Calculated properties

1. Zr₃NbAl₂C₂ (space group P3m1, #156): DFT-r2SCAN density of states within about 0.2 eV of the Fermi level 0.358 states/eV per atom
2. Ir3Pt (space group P4/mmm): BEEF-vdW density of states within about 0.2 eV of the Fermi level 1.136 states/eV per atom, mean Fermi velocity 4.611 10⁵ m/s
3. MnRh₂Al₃ (space group P4/mmm, #123): DFT-PBEsol density of states within about 0.2 eV of the Fermi level 0.478 states/eV per atom, spin polarisation near the Fermi level -63.20 %, largest spin moment on one atom 1.733 μB
4. PdPtAgIn (space group I4/mmm): DFT-r2SCAN density of states within about 0.2 eV of the Fermi level 0.295 states/eV per atom
5. CdSnS₂ (space group P4/mmm, #123): LAK density of states within about 0.2 eV of the Fermi level 0.135 states/eV per atom
6. InSeH (space group P-1), on the lattice of AuSeH: DFT-HSE06 density of states within about 0.2 eV of the Fermi level 0.249 states/eV per atom
7. ScAgZn₂ (space group Fm3̄m, #225): DFT-HSE06 density of states within about 0.2 eV of the Fermi level 0.314 states/eV per atom, mean Fermi velocity 7.097 10⁵ m/s
8. CaSr₄ (space group R3̄m, #166): DFT-r2SCAN density of states within about 0.2 eV of the Fermi level 1.530 states/eV per atom, Drude plasma energy (mean over directions) 2.062 eV, Drude plasma energy (in the basal plane) 2.036 eV, Drude plasma energy (along c) 2.114 eV, resistivity times mean free path, ρλ (mean over directions) 35.42 10⁻¹⁶ Ω m², resistivity times mean free path, ρλ (in the basal plane) 34.90 10⁻¹⁶ Ω m²
9. SrCr₂C₂ (space group I4/mmm, #139): DFT-PBEsol density of states within about 0.2 eV of the Fermi level 0.881 states/eV per atom, largest spin moment on one atom 0.000 μB
10. Zn3Sn (space group R-3m): GAM (remark: doubtful: it relaxed to a cell whose proportions differ from the given one's by over 8%) density of states within about 0.2 eV of the Fermi level 0.390 states/eV per atom, mean Fermi velocity 11.42 10⁵ m/s
11. TiCu₂Al₂ (space group I4/mmm, #139): SCAN+rVV10 density of states within about 0.2 eV of the Fermi level 0.342 states/eV per atom, spin polarisation near the Fermi level 18.65 %, largest spin moment on one atom 0.653 μB
12. Zr₂SSe₂Te (space group P3m1, #156): HSE06+D3(BJ) density of states within about 0.2 eV of the Fermi level 0.151 states/eV per atom, shear modulus (Hill average) 28.99 GPa, Young's modulus (Hill average) 70.31 GPa, elastic constant C11 109.0 GPa, elastic constant C12 19.57 GPa, elastic constant C13 15.78 GPa
13. VMoNbS₆ (space group Cm, #8), +1% biaxial strain in the (001) plane: r2SCAN+D3(BJ) density of states within about 0.2 eV of the Fermi level 0.395 states/eV per atom, energy relative to the unstrained cell 2.971 meV/atom, mean in-plane stress, positive in tension 2.508 GPa
14. Au₇Rh (space group Fm3̄m, #225), on the lattice of Ir7Rh: DFT-PBEsol density of states within about 0.2 eV of the Fermi level 0.441 states/eV per atom
15. CsCl-type FeAl: DFT-HSE06 density of states within about 0.2 eV of the Fermi level 0.780 states/eV per atom, spin polarisation near the Fermi level -85.34 %, largest spin moment on one atom 1.039 μB [measured: ordered moment 0 μB (for Fe)]
16. Pt₆CdAg₃ (space group Pm, #6), +2.25% biaxial strain in the (010) plane, other dimensions held: mBEEF density of states within about 0.2 eV of the Fermi level 0.634 states/eV per atom
17. SnSi2 (space group Imma): optB88-vdW density of states within about 0.2 eV of the Fermi level 0.103 states/eV per atom
18. Sc2RuAl (space group Fm-3m): SOGGA11 density of states within about 0.2 eV of the Fermi level 0.563 states/eV per atom, mean Fermi velocity 4.691 10⁵ m/s, Drude plasma energy (mean over directions) 4.314 eV, resistivity times mean free path, ρλ (mean over directions) 12.71 10⁻¹⁶ Ω m²
19. Zr₃In (space group P6₃/mmc, #194): DFT-r2SCAN density of states within about 0.2 eV of the Fermi level 0.894 states/eV per atom
20. SrIrGe₂ (space group R3̄m, #166), +0.75% biaxial strain in the (0001) plane: DFT (LDA) density of states within about 0.2 eV of the Fermi level 0.591 states/eV per atom, mean Fermi velocity 4.157 10⁵ m/s, energy relative to the unstrained cell 1.533 meV/atom, mean in-plane stress, positive in tension 1.759 GPa
21. La₃ZnIn₂ (space group P4/mmm, #123), +2.25% biaxial strain in the (001) plane: DFT (LDA) density of states within about 0.2 eV of the Fermi level 0.879 states/eV per atom, energy relative to the unstrained cell 3.985 meV/atom, mean in-plane stress, positive in tension 1.076 GPa
22. fluorite-type AuIn₂: DFT-r2SCAN density of states within about 0.2 eV of the Fermi level 0.331 states/eV per atom, mean Fermi velocity 12.17 10⁵ m/s, Drude plasma energy (mean over directions) 7.532 eV, resistivity times mean free path, ρλ (mean over directions) 11.16 10⁻¹⁶ Ω m²
23. Sc₂ZrIn (space group P4/mmm, #123), -1% biaxial strain in the (001) plane: DFT-PBEsol density of states within about 0.2 eV of the Fermi level 0.970 states/eV per atom, mean Fermi velocity 2.708 10⁵ m/s, energy relative to the unstrained cell 1.111 meV/atom, mean in-plane stress, positive in tension -0.638 GPa
24. TiCo₂Al₂ (space group I4/mmm, #139): PBEsol+SOC density of states within about 0.2 eV of the Fermi level 0.854 states/eV per atom, largest spin moment on one atom 1.275 μB, largest orbital moment on one atom, in size 0.045 μB
25. MoAuAl (space group I4mm, #107), on the lattice of NbAuAl: DFT-r2SCAN density of states within about 0.2 eV of the Fermi level 0.835 states/eV per atom, mean Fermi velocity 3.089 10⁵ m/s, Drude plasma energy (mean over directions) 3.967 eV, Drude plasma energy (in the basal plane) 4.383 eV, Drude plasma energy (along c) 2.966 eV, resistivity times mean free path, ρλ (mean over directions) 13.25 10⁻¹⁶ Ω m²
26. Hf₂B (space group R3m, #160): vdW-DF3-opt2 density of states within about 0.2 eV of the Fermi level 0.588 states/eV per atom
27. Al4NPBi2 (space group Pm): DFT (LDA) density of states within about 0.2 eV of the Fermi level 0.226 states/eV per atom
28. W₂Ru₃Al (space group P4/mmm, #123), on the lattice of Ti2Ru3Al: rev-vdW-DF2 density of states within about 0.2 eV of the Fermi level 1.059 states/eV per atom
29. TiNiCoAl (space group F4̄3m, #216): DFT-PBEsol density of states within about 0.2 eV of the Fermi level 0.904 states/eV per atom, mean Fermi velocity 2.682 10⁵ m/s, shear modulus (Hill average) 69.66 GPa, Young's modulus (Hill average) 186.3 GPa, elastic constant C11 235.2 GPa, elastic constant C12 168.0 GPa
30. BaRu₂Sb₂ (space group I4/mmm, #139): PBEsol+SOC density of states within about 0.2 eV of the Fermi level 0.395 states/eV per atom
31. Ti₂CS (space group R3m, #160), on the lattice of Hf2CS: DFT-HSE06 (remark: doubtful: the average over energy may be far from the value at the Fermi level itself, and can even change the other way) density of states within about 0.2 eV of the Fermi level 0.200 states/eV per atom
32. epsilon-Ag3Sn (space group Pmmn), -0.75% uniaxial strain along [010]: TM (remark: doubtful) density of states within about 0.2 eV of the Fermi level 0.251 states/eV per atom